formula  space group  system  functional  remark  result  experiment
YRh3B2  P6/mmm  nitrogen atom occupying a boron lattice site (N_B), 1 in 12  HSE06  -  substitution energy 2.79 eV  -
Zr2NiIr3  R-3m  -  r2SCAN+rVV10  doubtful: it includes the strain energy of another functional's geometry  formation energy -0.74 eV/atom  -
ZrTiGe  Ima2  -  MACE-MPA-0 (machine-learned potential)  -  shear modulus (Hill average) 60.94 GPa; Young's modulus (Hill average) 154.7 GPa; highest zone-centre vibration of the computed cell 212.2 cm⁻¹; energy of mixing from Zr2Ge and Ti2Ge in the I4/mcm structure 48.87 meV/atom; Poisson's ratio (Hill average) 0.269; longitudinal speed of sound in a polycrystal 5.476 km/s  -
LaY2Li3  P4/mmm  -  BEEF-vdW  -  volume 26.7 Å³/atom  -
Ni3Ti-type TiPd3  -  gold atom occupying a palladium lattice site (Au_Pd) (site 1 of 2), 1 in 36  TM  -  density of states within about 0.4 eV of the Fermi level 0.531 states/eV per atom  -
Ta3MoS6Se2  Imm2  neutral vacant tantalum site (Va_Ta) (next to 4 S and 2 Se), 24-atom cell, from the pure elements  HSE06+D3(BJ)  doubtful: it includes the strain energy of another functional's geometry  formation energy 7.00 eV  -
CoPt3  R-3m  (11-20) surface, 13.6 Å film  MEAM (force field)  -  surface energy 2.21 J/m2  -
GeSiO4  I4_1md  neutral interstitial hydrogen (H_i), 48-atom cell, from the pure elements  MACE-MPA-0 (machine-learned potential)  -  formation energy 0.49 eV  -
Hf3AuCu2Zn3  P-62m  (10-10) surface, 6.0 Å film  r2SCAN+SOC  -  density of states within about 0.2 eV of the Fermi level 1.106 states/eV per atom  -
Cd3HgS2Se2  R3m  -  Stillinger-Weber (force field)  -  volume 26.3 Å³/atom  -
InAu2Bi  Pmmn  neutral gold-on-bismuth antisite (Au_Bi), 32-atom cell, from the pure elements  r2SCAN  -  formation energy 0.41 eV  -
WVO4  I4_1md  (110) face, 9.4 Å film  HSE06  doubtful  calculated smallest direct gap 1.059 eV  -
SrPtSb  P-6m2  (11-20) surface, 4.5 Å film  MS-B86bl  -  work function 3.62 eV  -
λ-MnO2  -  -  PBEsol+SOC  not the ground state  largest spin moment on one atom 2.808 μB; largest orbital moment on one atom, in size 0.016 μB  MnO2 (rutile, P42/mnm): ordered moment 2.34 μB (for Mn, neutron scattering)
ScAl2Si2  P-3m1  -  SevenNet-l3i5 (machine-learned potential)  -  volume 18.7 Å³/atom  -
Pb4Se3Te  C2/m  neutral Se-on-Pb antisite (site 5 of 5), 32-atom cell, from the pure elements  r2SCAN  -  formation energy 2.03 eV  -